Calculated properties

Crystal  Symmetry  System  Theory  Calculated band-gap energy [eV]  experiment
W2MoO9 (tungsten molybdenum oxide)  #164  under biaxial strain of +3.6% in the (0001) plane, other dimensions fixed  GGA-PBE  0.26  -
CdSnSb2 (cadmium tin antimonide)  #156  +2% strain applied along the [0001] axis  PW91  0.00  -
SiPdGe  #129  -  rSCAN  0.00  -
Cd2SSe  P3m1  -  PBE0@PBE  2.33  -
InGa3Al2As6 (indium gallium aluminum arsenide)  #8  -  PBE0@PBE  1.49  -
ScGa2AlO6 (scandium gallium aluminum oxide)  #146  -  DFT-LDA  3.71  -
SnSi7C8  #156  -1.6% equibiaxial strain in (0001)  GGA-PBE  0.64  -
cubic mercury(II) fluoride  -  under 10 GPa pressure  PBE0@PBE  3.74  -
Pb3TeO6  #63  -  PBE0@PBE  2.62  -
Li2TaNbO6 (lithium tantalum niobium oxide)  #146  -  HSE06@PBE  5.46  -
Cu2ZnO4 (copper zinc oxide)  #88  -0.5% equibiaxial strain in (110)  GGA-PBEsol  0.00  -
InAlN2 (indium aluminum nitride)  #156  -  DFT-LDA  0.99  Al0.5In0.5N (alloy, wurtzite, P63mc): optical gap = 2.56 eV (film, sputtered on sapphire, degenerate n-type 10^20-10^21 cm-3, Burstein-Moss shifted)
ZrHf2GeSi2N8  #5  +2% strain applied along the [010] axis  GGA-PBEsol  1.73  -
α-Si3N4  P31c  +1% biaxial strain in the (0001) plane  HSE06@PBE  5.90  unstrained Si3N4 (P31c): optical gap = 5.6 eV (powder, diffuse reflectance edge)
PTO  #99  +1.2% equibiaxial strain in (001)  r2SCAN meta-GGA  2.01  -
VW3GeSi7  #44  -  GGA-PBEsol  0.00  -
zirconium titanate  #115  under 6 GPa pressure  GW (G₀W₀@LDA)  3.90  ZrTiO4 (alloy, Pbcn) at ambient pressure: band gap = 3.65 eV (diffuse reflectance at room temperature)
In-Al compound InAl2  #139  -  GGA-PBEsol  0.00  -
GeSi3O8  #12  +3% equibiaxial strain in (100)  r²SCAN+D3(BJ)  3.71  -
Zn4SSe2Te  #25  uniaxial strain ∥ [100]: +2%, transverse dimensions constant  GGA-PBEsol  0.92  -
Mg-Pt-In compound MgPt2In3  #160  -  DFT-LDA  0.00  -
CuPbF6 (copper lead fluoride)  #2  +2.25% [001]/[100] shear strain  HSEsol  1.70  -
Ca-Be-Ti-Pb compound CaBeTiPb2  #129  -  WC  0.00  -
ZrSi7C8  #156  -  PBE0@PBE  2.42  -
SnPtS4 (tin platinum sulfide)  #10  -  GGA-PBEsol  0.63  -
BST50  #123  +0.8% strain applied along the [001] axis  AM05  1.73  Ba0.5Sr0.5TiO3 (alloy, Pm-3m): optical gap = 3.2 eV (film, spin-coated at 8000 rpm on Si, annealed at 850 C, Tauc plot from reflectance)
CrCoNi2B4 (chromium cobalt nickel boride)  #6  -  r2SCAN meta-GGA  0.00  -
WSSe  #164  -  GW (G₀W₀@PBE)  1.09  WSSe (P3m1): optical gap = 1.84 eV (film, 1 layer, photoluminescence band centre)
PbCdSe2 (lead cadmium selenide)  #156  -  HSE06 hybrid DFT  1.61  -
Sn4SSe3  P4/mmm  on the lattice of Pb4SSe3  r2SCAN meta-GGA  0.00  unstrained Sn4SSe3 (alloy, Pnma): band gap = 0.94 eV (300 K)
pyrochlore lutetium titanate  -  -  rSCAN  3.01  -
K6HgTe4 (potassium mercury telluride)  #186  -  HSE06@PBE  1.98  -